Simulation summary

- Co2Ga2Sn intermetallic (P-3m1): PBEsol (remark: without LO-TO splitting) highest phonon wavenumber at q = 0 (without LO–TO splitting) 275 cm^-1
- barium nickel phosphide Ba4NiP (P2/m): PET-OMat-S (machine-learned potential) (remark: without LO-TO splitting) highest phonon wavenumber at q = 0 (without LO–TO splitting) 206 cm^-1
- Mn2Fe5Pd intermetallic (P4mm): MACE-MPA-0 (machine-learned potential) (remark: without LO-TO splitting) highest phonon wavenumber at q = 0 (without LO–TO splitting) 216 cm^-1
- galena (lead(II) sulfide), (110) biaxial strain, ε_∥ = +1%, ε_⊥ = 0: AM05 (remark: without LO-TO splitting) highest phonon wavenumber at q = 0 (without LO–TO splitting) 71 cm^-1 [observed: unstrained PbS (Fm-3m): highest zone-centre phonon 65.04 cm⁻¹ (300 K, zone-centre TO phonon)]
- C7H10O5 (P21): PET-OMAD-S+D3(BJ) (machine-learned potential) (remark: without LO-TO splitting) highest phonon wavenumber at q = 0 (without LO–TO splitting) 3068 cm^-1
- NaHTe (P21/m): BEEF-vdW (remark: without LO-TO splitting) highest phonon wavenumber at q = 0 (without LO–TO splitting) 1987 cm^-1
- PdCo2Sn4 (R-3m): PET-OMat-S (machine-learned potential) (remark: without LO-TO splitting) highest phonon wavenumber at q = 0 (without LO–TO splitting) 202 cm^-1
- copper aluminum titanium selenide CuAlTiSe4 (I-4): SevenNet-l3i5+D3(BJ) (machine-learned potential) (remark: without LO-TO splitting) highest phonon wavenumber at q = 0 (without LO–TO splitting) 356 cm^-1